PBEsol predicts that AlSc2LaN4 (#160) has a calculated band gap Eg of 0.00 eV. GW (G₀W₀@HSE06) predicts that NaH3N3C3O3Cl (#160) has a calculated band gap Eg of 8.98 eV. HSE06 predicts that Pb2MgS2Se (#139) has a calculated band gap Eg of 1.57 eV. HSE06 predicts that CaGa2Bi2O7 (R32) has a calculated band gap Eg of 4.43 eV. HSE06 gives Cd4STe3 (#25) a calculated band gap Eg of 1.34 eV. HSEsol predicts that HgLaRbBr6 (#149) (P = 1 GPa) has a calculated band gap Eg of 3.25 eV. PBEsol+U gives ZnHg3MgTe5 (#160) (P = 3 GPa) a calculated band gap Eg of 0.00 eV. PBEsol gives La2Ni3Si (P-6m2) a calculated band gap Eg of 0.00 eV. Experiment gives Ba2TeO (P4/nmm) a band gap of 2.93 eV (single crystal, optical absorption edge). r²SCANh gives Ba2TeO (#123) a calculated band gap Eg of 2.00 eV. GW (G₀W₀@PBEsol) predicts that Ga2AlAg3O6 (#12) has a calculated band gap Eg of 2.11 eV. When unstrained CdSe (P63mc) is measured, the band gap is 1.7 eV (bulk). HSE06 gives cadmoselite (CdSe) (+0.8% (11-20) biaxial strain) a calculated band gap Eg of 1.49 eV. PBEsol+DMFT gives Al2IrRu3Ti2 (#119) a calculated band gap Eg of 0.00 eV. revPBE0 predicts that Cd2BeS3 (#119) has a calculated band gap Eg of 3.50 eV. HSE06 predicts that SrH2PbO2Cl2 (#8) has a calculated band gap Eg of 4.65 eV. As measured, unstrained SnAg3 (Pmmn) has a band gap of 0 eV (a metal, no gap). PBEsol predicts that ε-SnAg3 (+1.5% axial strain along [010] at fixed cross-section) has a calculated band gap Eg of 0.00 eV. r2SCAN predicts that ZnMg2HgSeTe3 (#38) has a calculated band gap Eg of 0.94 eV. WC gives MgRbSb (#129) a calculated band gap Eg of 1.11 eV. HSE06+D3(BJ) gives Sn2HfTe6 (#164) (+1% (0001) biaxial strain) a calculated band gap Eg of 0.00 eV. PBEsol predicts that Ca2AuSb (Fm-3m) has a calculated band gap Eg of 0.17 eV. Experiment gives In2Ge2O7 (C2/m) at ambient pressure a band gap of 4.43 eV. PBEsol gives In2Ge2O7 (#12) (P = 12 GPa) a calculated band gap Eg of 2.42 eV. PBEsol+SOC gives AgRuCo (#107) a calculated band gap Eg of 0.00 eV. r2SCAN predicts that InAu2Y3 (#123) ((100)-plane biaxial strain: +2%, cell clamped out of plane) has a calculated band gap Eg of 0.00 eV. HISS predicts that SrOBr (#12) has a calculated band gap Eg of 5.77 eV. HSEsol predicts that CdAg2GeSe3Te (#8) (-0.8% (010) biaxial strain) has a calculated band gap Eg of 0.70 eV. In experiments on unstrained BaSi2 (Pnma), the band gap is 1.3 eV. PBEsol predicts that trigonal BaSi2 (P-3m1) (-0.75% biaxial strain in the (10-10) plane) has a calculated band gap Eg of 0.00 eV. HSE06 predicts that La6Sb2BiAs3 (#5) has a calculated band gap Eg of 0.00 eV. LDA (VWN) predicts that AlB3N4 (#115) has a calculated band gap Eg of 3.23 eV. r2SCAN predicts that BiTi2As3 (#42) has a calculated band gap Eg of 0.00 eV. rSCAN predicts that vacancy-ordered double perovskite Rb2SnBr6 (Fm-3m) (+1.5% biaxial strain in the (001) plane) has a calculated band gap Eg of 1.61 eV. HSE06 predicts that PtAl4Sn (P4/mmm) (on the lattice of PtAl4Ge) has a calculated band gap Eg of 0.00 eV. r2SCAN predicts that Cu2Pt (#139) has a calculated band gap Eg of 0.00 eV. HSE06 gives CsRbGeCl4 (I4mm) a calculated band gap Eg of 2.33 eV.